{"compound": "AgTaTe2", "space_group": "P6_3mc, hexagonal", "method": "r2SCAN+rVV10", "calculated electronic band gap [eV]": 0.00}
{"compound": "YPdSi2", "space_group": "Cmcm", "method": "r2SCAN+rVV10", "G [GPa]": 59, "Young's modulus E [GPa]": 152}
{"compound": "β-tellurium dioxide", "space_group": "Pbca, orthorhombic", "method": "r²SCAN", "total magnetic moment per atom [μ_B/atom]": 0.00}
{"compound": "SmMoO3", "space_group": "R-3, rhombohedral", "method": "r2SCAN+U", "remark": "4f moments left out", "maximum on-site magnetic moment [Bohr magnetons]": 1.77, "magnetization [T]": 0.00, "E(lowest non-FM order) − E(FM) [meV per magnetic atom]": -30}
{"compound": "MgAs2Cl2", "space_group": "P-3m1, trigonal", "method": "HSE06 with spin-orbit coupling where it matters, averaged at 300 K", "HSE06 mean hole effective mass mh* [m0]": 0.35}
{"compound": "SrSi4O9", "space_group": "P-6c2, hexagonal", "method": "HSE06", "enthalpy of formation [eV/atom]": -2.96}
{"compound": "orthorhombic CaTiO3", "space_group": "Pnma", "method": "HSE06, on the structure from r2SCANh, of the electrons alone, at long wavelengths", "index of refraction calculated with HSE06": 2.244, "birefringence Δn calculated with HSE06": 0.008, "measured": "refractive index = 2.38 (perovskite, at 589 nm, single value), size of the birefringence = 0.017 (perovskite, at 589 nm)"}
{"compound": "Sr5Ge2N6", "space_group": "C2/c, monoclinic", "method": "r²SCAN", "G [GPa]": 36, "Young's modulus E [GPa]": 94}
{"compound": "MgAs2O6", "space_group": "P-31m", "system": "temperature: 300", "method": "r²SCAN", "lattice thermal conductivity along [001] at 300 K obtained by solving the BTE with r2SCAN force constants [W m⁻¹ K⁻¹]": 9.36}
{"compound": "V7Fe17Ga4Al4", "space_group": "I4mm, tetragonal", "method": "r²SCAN", "calculated density [g/cc]": 7.18, "energy relative to competing phases [meV per atom]": 64, "energy of cohesion [eV/atom]": 4.46, "electronic density of states at the Fermi level N(EF) [per eV per atom]": 0.62}
{"compound": "SrSc4O6", "space_group": "C2/m", "method": "r²SCAN", "V/N [Å³ per atom]": 12.0}
{"compound": "PbTi3O7", "space_group": "P2_1/m, monoclinic", "method": "r2SCANh", "V/N [Å³ per atom]": 12.1}
{"compound": "GaSeCl", "space_group": "P-3m1, trigonal", "method": "QSGW with the vertex", "Eg (QSGW with vertex corrections) [eV]": 4.13, "vertex-corrected QSGW direct band gap [eV]": 4.13}
{"compound": "TiTa4N6", "space_group": "P6_322, hexagonal", "system": "gap: HSE06, wavelength: 248, period: 100, width: 30, height: 240", "method": "Meep, on r2SCAN", "248 nm transmittance as a wire-grid polarizer [%]": 24}
{"compound": "CdSi5As2", "space_group": "P-4m2, tetragonal", "system": "temperature: 300", "method": "Boltzmann equation in PET-MAD, on a structure that the potential relaxed and DFT didn't", "mean lattice thermal conductivity κL at 300 K (BTE, machine learning potential) [W m⁻¹ K⁻¹]": 12.31, "MLIP-BTE average κ_lat at 300 K with no isotope scattering [W m⁻¹ K⁻¹]": 12.62, "mean relative phonon linewidth at 300 K (BTE, machine-learning potential) [%]": 0.65, "MLIP-BTE fraction of phonon thermal conductivity arising from intermode tunneling at 300 K [%]": 0.77, "4-phonon scattering normalised by total scattering for heat-transporting modes at 300 K (phonon Boltzmann equation, MLFF) [%]": 8.9, "phonon mean free path at which the normalized cumulative κL reaches 0.5 (BTE with an MLFF, T = 300 K) [nm]": 52.2}
{"compound": "NbV2", "space_group": "Fd-3m, cubic", "system": "spin-orbit: if heavy", "method": "r2SCAN with the coupling to phonons", "γ (r2SCAN, with SOC correction if any) [mJ/(mol K²)]": 35.64}
{"compound": "Ba2SrNi3O9", "space_group": "R-3c, rhombohedral", "method": "r2SCAN+U+rVV10", "total magnetic moment per atom [μ_B/atom]": 0.00}
{"compound": "V3CoBe3B2", "space_group": "P-62m, hexagonal", "method": "r²SCAN", "enthalpy of formation [eV/atom]": -0.40}
{"compound": "half-Heusler yttrium platinum antimonide", "method": "HSEsol", "calculated electronic band gap [eV]": 0.89, "measured": "band gap = 0.16 eV (high-temperature resistivity)"}
{"compound": "MnCoRhSi", "space_group": "F-43m, cubic", "method": "r²SCAN", "calculated density [g/cc]": 8.35, "energy relative to competing phases [meV per atom]": 21, "energy of cohesion [eV/atom]": 5.10, "electronic density of states at the Fermi level N(EF) [per eV per atom]": 0.23}
{"compound": "ZnIn2Se4", "space_group": "I-4", "method": "r2SCAN+rVV10", "V/N [Å³ per atom]": 26.8, "measured": "volume = 26.60 Å³/atom (diffraction)"}
{"compound": "AgGaSi2P4", "space_group": "I-42m, tetragonal", "method": "r2SCAN+rVV10", "V/N [Å³ per atom]": 19.4}
{"compound": "MgTe", "space_group": "F-43m", "system": "temperature: 300", "method": "Boltzmann equation in r2SCAN+rVV10", "average κ_lat (r2SCAN+vdW, 300 K) [W m⁻¹ K⁻¹]": 15.3, "smallest principal value of the lattice thermal conductivity tensor at 300 K from the Boltzmann transport equation with r²SCAN [W m⁻¹ K⁻¹]": 15.29, "ratio of κL in the most conductive direction to that in the least conductive at 300 K (Boltzmann transport, r²SCAN)": 1.00, "r2SCAN Boltzmann-equation mean phonon linewidth relative to frequency at 300 K [%]": 0.83, "off-diagonal fraction κOD/κL at 300 K (BTE, r2SCAN) [%]": 0.72}
{"compound": "LiMoOBr2F3", "space_group": "P-1, triclinic", "method": "rev-vdW-DF2", "calculated density [g/cc]": 3.67, "energy relative to competing phases [meV per atom]": 47}
{"compound": "Fe8Co3Au", "space_group": "P4/mmm", "system": "(113) surface", "method": "r²SCAN", "E_vac − EF [eV]": 4.83}
{"compound": "YTc2", "space_group": "Pbcm, orthorhombic", "method": "r²SCAN", "V/N [Å³ per atom]": 18.4, "measured": "YTc2 (P63/mmc): volume = 18.43 Å³/atom (diffraction)"}
{"compound": "La2MgPd", "space_group": "Fm-3m, cubic", "method": "r²SCAN", "enthalpy of formation [eV/atom]": -0.32}
{"compound": "Li2Rh2H3", "space_group": "Cmmm, orthorhombic", "method": "r²SCAN", "total magnetic moment per atom [μ_B/atom]": 0.00}
{"compound": "MoSiP3", "space_group": "P-3m1, trigonal", "method": "rev-vdW-DF2", "calculated electronic band gap [eV]": 0.74}
{"compound": "ordered Hg0.25Cd0.75Se", "space_group": "Pmn2_1, orthorhombic", "system": "temperature: 300", "method": "Boltzmann equation in r2SCAN+rVV10", "isotropic average of the lattice thermal conductivity tensor at 300 K (Boltzmann transport, r2SCAN meta-GGA) [W m⁻¹ K⁻¹]": 1.09, "smallest principal value of the lattice thermal conductivity tensor at 300 K from the Boltzmann transport equation with r²SCAN [W m⁻¹ K⁻¹]": 0.94, "ratio of κL in the most conductive direction to that in the least conductive at 300 K (Boltzmann transport, r²SCAN)": 1.31, "mean relative phonon linewidth at 300 K (dispersion-corrected r2SCAN) [%]": 3.3, "off-diagonal fraction κOD/κL at 300 K (BTE, r2SCAN) [%]": 10.99}
{"compound": "HoScNi", "space_group": "Pnma, orthorhombic", "system": "(210) slab, NM calculation", "method": "r²SCAN", "specific surface energy [J/m2]": 1.28}
{"compound": "Hf3SnO8", "space_group": "Immm", "method": "r²SCAN", "calculated density [g/cc]": 8.68, "energy relative to competing phases [meV per atom]": 46, "energy of cohesion [eV/atom]": 7.03}